## ReO3-type WO3, -2% [001] uniaxial strain
GGA-PBEsol results
lowest zone-center optical phonon frequency (negative if imaginary): -288.9 1/cm

## ordered AlP0.5As0.5 (space group P-4m2, no. 115)
revTPSS results
theoretical lowest direct band-gap energy E_dir: 1.439 eV

## Al3PAsSb (space group Cm, no. 8)
GGA-PBEsol results
remark: doubtful
low-frequency dielectric constant: 12.1

## TiWO5 (space group Pmn21)
PET-OMat-S (machine-learned potential) results
Hill shear modulus: 60.41 GPa
aggregate Young's modulus Y (VRH): 160.8 GPa

## ordered Cd0.5Zn0.5Cl2, 2D form, lattice parameters set to MgZnCl4 values
GGA-PBEsol results
mean NN distance: 2.465 Å
thickness between the outermost atoms: 2.956 Å
⟨d⟩ from the Cd site to its 6 NNs: 2.579 Å

## beta-Ge3N4, under biaxial strain of -1.5% in the (0001) plane
GGA-PBE results
a: 8.035 Å
c lattice constant: 3.147 Å
D_calc: 5.170 g/cm³
mean NN distance: 1.846 Å
minimum first-shell distance around N: 1.840 Å
maximum distance from N to its first-shell neighbors: 1.856 Å
experimental value: unstrained Ge3N4 (rhombohedral, R-3): density 5.29 g/cm³ (X-ray); unstrained Ge3N4 (β, P63/m): a = 8.032, c = 3.078 Å

## monoclinic Na2CO3
GGA-PBEsol results
cell volume per atom: 11.4 Å3/atom
experimental value: volume 11.56 Å³/atom (295 K, diffraction)

## CuCdZn2O4 (space group Amm2, no. 38)
PET-OMat-S (machine-learned potential) results
Hill shear modulus: 18.99 GPa
aggregate Young's modulus Y (VRH): 53.57 GPa
polycrystalline Poisson's ratio ν (Hill average): 0.411
longitudinal wave speed c_L in a polycrystal: 4.781 km/s
aggregate shear-wave velocity V_S: 1.859 km/s
Debye characteristic temperature from elastic data: 260.3 K

## ordered YSc0.5In0.5N2 (space group R3m, no. 160), under biaxial strain of -2.4% in the (0001) plane
SevenNet-l3i5 (machine-learned potential) results
E(ε) − E(0): 18.30 meV atom⁻¹
average of the two in-plane principal stresses (tension taken as positive): -9.233 GPa

## Y3ScGa2N6 (space group Pmmm, no. 47)
GGA-PBEsol results
cell volume per atom: 12.5 Å3/atom

## ordered InSe0.5S0.5 (space group P-6m2, no. 187)
LDA results
cell volume per atom: 26.1 Å3/atom

## rock-salt AgCl (space group Fm-3m)
PBE+D4 results
remark: without LO-TO splitting
highest Γ-point phonon frequency: 114 1/cm
experimental value: highest zone-centre phonon 105 cm⁻¹ (290 K, far-infrared reflection)

## LaYAl2O6 (space group I-42m, no. 121), at 1.5 GPa
r²SCAN results
theoretical energy band gap: 4.18 eV

## rocksalt NaH, +1.2% [001] uniaxial strain
TPSS results
CBM effective mass: 0.48 m0

## RuFe (space group Cm, no. 8)
MACE-MPA-0 (machine-learned potential) results
cell volume per atom: 12.7 Å3/atom

## ordered Sc0.5Al0.5N (space group R-3m, no. 166), under biaxial strain of +1% in the (11-20) plane
PET-OMat-S (machine-learned potential) results
remark: without LO-TO splitting
highest Γ-point phonon frequency: 656 1/cm

## AlB2-type HfB2 (space group P6/mmm), at 4 GPa
GGA-PBEsol results
a: 3.114 Å
c lattice constant: 3.433 Å
D_calc: 11.52 g/cm³
mean NN distance: 2.027 Å
minimum first-shell distance around Hf: 2.486 Å
maximum distance from Hf to its first-shell neighbors: 2.486 Å
experimental value: HfB2 (C32, P6/mmm) at ambient pressure: a = 3.14, c = 3.47 Å; HfB2 (P6/mmm) at ambient pressure: density 11.2 g/cm³ (ceramic, bulk density)

## HgS (space group P63mc, no. 186), under biaxial strain of -1.5% in the (10-10) plane
SevenNet-l3i5+D3(BJ) (machine-learned potential) results
cell volume per atom: 25.8 Å3/atom
experimental value: unstrained HgS (F-43m): volume 25.05 Å³/atom (diffraction)

## ZrSnS2Se2 (space group Cm), +1.2% biaxial strain in the (100) plane
LDA results
E(ε) − E(0): 2.474 meV atom⁻¹
average of the two in-plane principal stresses (tension taken as positive): 1.364 GPa

## WVSi2 (space group Pmm2, no. 25), under biaxial strain of +2.4% in the (010) plane
PBEsol+SOC results
average DOS within approximately ±0.2 eV of the Fermi level: 0.621 states/eV per atom
average Fermi velocity: 3.326 10⁵ m/s

## LaCrGe3 (space group P63/mmc)
LDA results
average DOS within approximately ±0.2 eV of the Fermi level: 0.403 states/eV per atom
spin polarization ratio near the Fermi energy: -36.85 %
largest local magnetic moment (spin contribution): 1.312 Bohr magnetons
experimental value: ordered moment 1.4 μB (hexagonal perovskite, for Cr, 5 K, neutron powder diffraction)

## fluorite-type CoSi2 (space group Fm-3m), +1.6% biaxial strain in the (110) plane
r²SCAN results
average DOS within approximately ±0.2 eV of the Fermi level: 0.330 states/eV per atom
average Fermi velocity: 7.668 10⁵ m/s
E(ε) − E(0): 6.368 meV atom⁻¹
average of the two in-plane principal stresses (tension taken as positive): 4.815 GPa

## CsCu3S2 (space group P-3m1, no. 164), -4.5% [1-100] uniaxial strain
GGA-PBE results
remark: doubtful
c lattice constant: 6.846 Å
minimum first-shell distance around Cs: 3.601 Å
average transverse strain: 1.769 %

## ZrGeO4 (space group Pmmn, no. 59)
r²SCAN results
formation energy per atom: -2.55 eV/atom

## AlGaO3 (space group R3c, no. 161)
GGA-PBEsol results
theoretical lowest direct band-gap energy E_dir: 3.981 eV
experimental value: AlGaO3 (alloy, R-3c): band gap 6.45 eV (film, XPS energy-loss onset)

## SnSi11 (space group P3m1)
r2SCAN+SOC results
cell volume per atom: 21.2 Å3/atom

## MnNiCl4, 2D form
GGA-PBE results
ionization potential: 6.15 eV

## NaCl (space group Fm-3m, no. 225), lattice parameters set to NaBr values
GGA-PBE results
ε_∞ (isotropic average): 2.341
directionally averaged long-wavelength refractive index: 1.530
birefringence (n_e − n_o): 0.000
experimental value: unstrained NaCl (cubic, Fm-3m): electronic permittivity 2.25; unstrained NaCl (rock salt, Fm-3m): refractive index 1.54 (at 2000 nm)

## Ag2PdP2O7 (space group C2/c, no. 15), under biaxial strain of +1% in the (010) plane
LDA results
theoretical lowest direct band-gap energy E_dir: 1.156 eV

## GaAlPSb (space group Pmm2)
PET-OMat-S (machine-learned potential) results
Debye characteristic temperature from elastic data: 331.0 K

## ZnBi (space group Pbca, no. 61), under biaxial strain of +4.5% in the (001) plane
LDA results
cell volume per atom: 26.8 Å3/atom
experimental value: unstrained ZnBi (P63mc): volume 33.44 Å³/atom (diffraction)

## Ir3Co5 (space group Fmm2, no. 42), under biaxial strain of -2.4% in the (100) plane
GGA-PBEsol results
cell volume per atom: 11.6 Å3/atom